Computed values

Q: What does r²SCAN+rVV10 give for trigonal Ta₂N (101̄0)/tetragonal ZrO₂ (001) (remark: this method failed a lab check: work of separation)?
A: The ideal work of separation is 3.14 J m-2.

Task: estimate the DFT (r2SCAN) result for Ta5CoSi2 (I4/mcm).
Answer: maximum atomic magnetic moment μ_max 1.59 μ_B, μ0M 0.00 T, absolute spin polarisation at the Fermi level 0.00 % and magnetic energy difference ΔE = E_other − EFM (lowest-energy other order) -9 meV per magnetic atom

Task: estimate the r²SCAN+rVV10 result for cubic FeCo (110)/orthorhombic BaH₂ (100).
Answer: smallest cross-interface atomic separation 1.68 angstrom and interfacial dipole shift 2.21 eV

Q: What does r²SCAN+rVV10 give for tetragonal RuO₂ (110)/cubic Na₂Te (111)?
A: The smallest cross-interface atomic separation is 2.17 angstrom and the interfacial dipole shift is 1.48 eV.

Task: estimate the r²SCAN+rVV10 result for Ba₃ReN₄Br (Pnma, #62).
Answer: calculated band gap Eg 2.45 eV

Q: What does r²SCAN+rVV10 give for cubic BaO (100)/orthorhombic BaMgF₄ (010)?
A: The ideal work of separation is 0.470 J m-2, the smallest cross-interface atomic separation is 2.56 angstrom and the interfacial dipole shift is -0.844 eV.

Q: What does r²SCAN+rVV10 give for ZrNCl on Sb2Te3?
A: The interlayer binding energy per unit area is 12.6 meV/Å², the van der Waals gap is 3.55 angstrom and the dipole-induced potential step at the interface is -0.0516 eV.

Task: estimate the r²SCAN+rVV10 result for tetragonal NbAs (103)/cubic GaP (110), coincidence cell 2 (remark: this method failed a lab check: work of separation).
Answer: ideal work of separation 1.02 J m-2

Q: What does r²SCAN+rVV10 give for I41/amd Mo2N(001) on Fm-3m SrS(100)?
A: The smallest cross-interface atomic separation is 2.72 angstrom and the interfacial dipole shift is 1.35 eV.

Task: estimate the r²SCAN+rVV10 result for Tl5Cd8Te5F11 (P-4m2).
Answer: volume per atom 22.6 Å³ per atom

Q: What does HSE06 + SOC give for the InGaAs (In content 68.75%)–InGaAs (In content 50%) heterointerface, strained to InP (001)?
A: The conduction band discontinuity ΔEc (positive if higher in the second layer) is 0.124 eV, the valence band discontinuity ΔEv (positive if higher in the first layer) is 0.0506 eV, the calculated energy gap of the first layer is 0.477 eV and the calculated energy gap of the second layer is 0.652 eV.

Task: estimate the r²SCAN+rVV10 with HSE06 band edges result for Pca21 ZrO2(100) on I4/mmm Rb2CaH4(001).
Answer: valence band discontinuity ΔEv (positive if higher in the film) -1.28 eV and conduction band discontinuity ΔEc (positive if higher in the film) -0.207 eV

Q: What does r²SCAN+rVV10 give for cubic Pt (111)/cubic Li₂Te (111) (remark: this method failed a lab check: work of separation)?
A: The ideal work of separation is 1.22 J m-2.

Q: What does DFT (r2SCAN) give for SrAg₂F₈ (I422, #97)?
A: The formation energy per atom is -2.05 eV atom⁻¹.

Task: estimate the r²SCAN+rVV10 result for hexagonal Ti₂AlN (0001)/cubic MgO (100), coincidence cell 2 (remark: this method failed a lab check: work of separation).
Answer: ideal work of separation 0.855 J m-2

Task: estimate the r²SCAN with HSE06 band edges result for PdCoO₂ on Ge (111) (remark: this method failed a lab check: a barrier's change between two nitrides or other such compounds on Si or Ge).
Answer: electron Schottky barrier 0.650 eV and hole Schottky barrier 0.00253 eV

Task: estimate the r²SCAN+rVV10 with HSE06 band edges result for Fm-3m Au(110) on F-43m CdS(110) (remark: this method failed a lab check: a barrier's change between two metals on one substrate).
Answer: electron Schottky barrier 0.628 eV and hole Schottky barrier 1.48 eV
In experiments on Au on CdS, the Schottky barrier for electrons is 0.76 eV ((10-10) face, capacitance-voltage).

Q: What does hybrid DFT (HSE06) give for cubic HfO2 (Fm-3m)?
A: The calculated Eg (direct) is 5.41 eV and the calculated band gap with SOC is 5.42 eV.
In the lab, HfO2 (monoclinic, P21/c) shows a smallest direct gap of 5.61 eV (powder, 300 K, diffuse reflectance) and a band gap of 5.8 eV.

Task: estimate the r²SCAN+rVV10 result for Fm-3m Na2S(110) on Ibam Ba2ZnAs2(010).
Answer: ideal work of separation 0.448 J m-2, smallest cross-interface atomic separation 3.06 angstrom and interfacial dipole shift -0.0405 eV

Q: What does r²SCAN+rVV10 with HSE06 band edges give for a WTe₂/MoSSe van der Waals heterostructure (remark: this method failed a lab check: barrier for holes)?
A: The valence band discontinuity ΔEv (positive if higher in the bottom layer) is -0.852 eV.

Task: estimate the DFT (r2SCAN) result for Sc6Cd2N (Fm-3m) (remark: the magnetic order is undecided).
Answer: net spin moment 0.08 μ_B/atom

Q: What does r²SCAN+rVV10 with HSE06 band edges give for P4/nmm NdOCl(001) on P4/nmm BaHfN2(001) (remark: 4f levels left out)?
A: The valence band discontinuity ΔEv (positive if higher in the film) is -4.78 eV and the conduction band discontinuity ΔEc (positive if higher in the film) is -0.979 eV.

Q: What does DFT (r2SCAN) give for Mn2FeB2 (I-4m2)?
A: The net spin moment is 1.36 μ_B/atom.

Q: What does r²SCAN+rVV10 give for Pt (001)/Pb-terminated tetragonal perovskite-type PbTiO₃ (100) (remark: this method failed a lab check: a work of adhesion's change between two substrates)?
A: The ideal work of separation is 1.38 J m-2, the W_adh (upper limit 2 × metal surface energy) is 1.38 J m-2 and the contact angle (CA) is 117 degrees.